compound & space group & experimental value & functional & volume [Å³ per atom] \\
\hline
Co2Fe9Pt & P4/mmm, no. 123 & - & DFT-r2SCAN & 12.0 \\
Al4LuPd5 & P4/mmm, no. 123 & - & DFT-r2SCAN & 15.2 \\
Ru6HfGe4 & P-6m2 & - & DFT-HSE06 & 14.8 \\
GaCl3 & P-1 & GaCl3 (C2/m): volume = 29.31 Å³/atom (diffraction) & r²SCAN+rVV10 & 28.0 \\